Calculated properties

Q: What does HSE06 give for Cs3Sb7 [No. 173]?
A: The calculated smallest valence-to-conduction band separation at the same k-point is 1.81 eV.

Task: estimate the HSE06 result for CsLuCd2Te4 [No. 156].
Answer: calculated smallest valence-to-conduction band separation at the same k-point 2.06 eV

Task: estimate the r2SCAN result for trirutile CoSb2O6.
Answer: calculated smallest valence-to-conduction band separation at the same k-point 0.11 eV
When it is measured, the optical gap is 1.82 eV (powder, UV-visible spectroscopy).

Task: estimate the HSE06+D3 result for TlNiCl3 [No. 221].
Answer: calculated smallest valence-to-conduction band separation at the same k-point 3.11 eV and theoretical density 5.49 g/cc

Q: What does HSE06 give for CsLi3Cl4 [I-4m2]?
A: The calculated smallest valence-to-conduction band separation at the same k-point is 6.99 eV.

Task: estimate the PBE0 result for BaBeSiO4 [No. 8].
Answer: calculated smallest valence-to-conduction band separation at the same k-point 7.14 eV, theoretical density 4.15 g/cc and signed distance to the hull of all other phases (positive above) -8 meV atom⁻¹

Task: estimate the HSE06 result for HgSe [No. 148].
Answer: calculated smallest valence-to-conduction band separation at the same k-point 2.10 eV
When HgSe (F-43m) is measured, the band gap is 0.0 eV (zero-gap material).

Task: estimate the HSE06 result for Na2TiO3 [No. 15].
Answer: calculated smallest valence-to-conduction band separation at the same k-point 5.52 eV

Q: What does r2SCAN give for wolframite-type MgMoO4?
A: The calculated smallest valence-to-conduction band separation at the same k-point is 2.96 eV.
As measured, MgMoO4 (C2/m) has a band gap of 4.97 eV (single crystal, optical absorption edge).

Q: What does HSE06+D3 give for Tl2AgCuF6 [Fm-3m]?
A: The calculated smallest valence-to-conduction band separation at the same k-point is 2.04 eV and the theoretical density is 7.33 g/cc.

Task: estimate the r2SCAN result for LiNiO2 [No. 12].
Answer: calculated smallest valence-to-conduction band separation at the same k-point 0.64 eV
When LiNiO2 (R-3m) is measured, the band gap is 0.4 eV (powder).

Task: estimate the HSE06 result for HeAlF3 [No. 227].
Answer: calculated smallest valence-to-conduction band separation at the same k-point 11.77 eV

Q: What does HSE06 give for LiLuSe2 [R-3m]?
A: The calculated smallest valence-to-conduction band separation at the same k-point is 3.85 eV.

Q: What does HSE06 give for Be2ScAlTe5 [P3m1]?
A: The calculated smallest valence-to-conduction band separation at the same k-point is 1.34 eV.

Q: What does r2SCAN+U give for BiCoO(AsO4) [No. 2]?
A: The calculated smallest valence-to-conduction band separation at the same k-point is 3.40 eV.

Task: estimate the HSE06 result for KNa2P [No. 225].
Answer: calculated smallest valence-to-conduction band separation at the same k-point 1.77 eV

Task: estimate the HSE06 result for Na2MgSc2S5 [R3m].
Answer: calculated smallest valence-to-conduction band separation at the same k-point 3.05 eV

Q: What does HSE06 give for ordered Ge0.5Si0.5O2 [No. 82]?
A: The calculated smallest valence-to-conduction band separation at the same k-point is 6.81 eV, the theoretical density is 2.89 g/cc and the signed distance to the hull of all other phases (positive above) is 15 meV atom⁻¹.

Q: What does r2SCAN+rVV10 give for NaLa2(CO3)3F [No. 187]?
A: The calculated smallest valence-to-conduction band separation at the same k-point is 4.35 eV.

Task: estimate the HSE06 result for La2CrO6 [No. 15].
Answer: calculated smallest valence-to-conduction band separation at the same k-point 3.31 eV
Experimentally, it has a band gap of 2.39 eV (powder, diffuse reflectance absorption edge).

Q: What does HSEsol give for Pb2InCl5 [No. 38]?
A: The calculated smallest valence-to-conduction band separation at the same k-point is 2.83 eV, the theoretical density is 5.01 g/cc and the signed distance to the hull of all other phases (positive above) is 75 meV atom⁻¹.

Task: estimate the HSE06 result for SrSiS3 [No. 19].
Answer: calculated smallest valence-to-conduction band separation at the same k-point 4.46 eV

Q: What does HSE06 give for NaBa4CuO4(CO3)2 [No. 121]?
A: The calculated smallest valence-to-conduction band separation at the same k-point is 3.55 eV, the theoretical density is 5.17 g/cc and the signed distance to the hull of all other phases (positive above) is -30 meV atom⁻¹.

Task: estimate the r2SCAN+U result for NiOsO3(OH) [No. 4].
Answer: calculated smallest valence-to-conduction band separation at the same k-point 0.86 eV

Task: estimate the HSE06 result for Ba2ZnF6 [No. 64].
Answer: calculated smallest valence-to-conduction band separation at the same k-point 7.35 eV and theoretical density 5.45 g/cc

Task: estimate the r2SCAN+U+rVV10 result for MnGa2I8 [No. 12].
Answer: calculated smallest valence-to-conduction band separation at the same k-point 2.16 eV

Task: estimate the r2SCAN result for K2Bi2MnTe5 [No. 8].
Answer: calculated smallest valence-to-conduction band separation at the same k-point 1.32 eV

Task: estimate the HSE06 result for InRh(BO3)2 [No. 148].
Answer: calculated smallest valence-to-conduction band separation at the same k-point 4.13 eV

Q: What does HSE06 give for MgIn2Se4 [I-4]?
A: The calculated smallest valence-to-conduction band separation at the same k-point is 2.30 eV.

Task: estimate the HSE06 result for PtGa2MoO6 [No. 65].
Answer: calculated smallest valence-to-conduction band separation at the same k-point 0.84 eV and theoretical density 8.33 g/cc

Task: estimate the HSE06 result for PbHgF3 [No. 139].
Answer: calculated smallest valence-to-conduction band separation at the same k-point 3.95 eV, theoretical density 8.68 g/cc and signed distance to the hull of all other phases (positive above) 64 meV atom⁻¹

Q: What does HSE06 give for Ba2BiTaO6 [I4/m]?
A: The calculated smallest valence-to-conduction band separation at the same k-point is 3.77 eV.
Experimentally, Ba2BiTaO6 (R-3) has a band gap of 3.2 eV (film, 40 nm, optical absorption).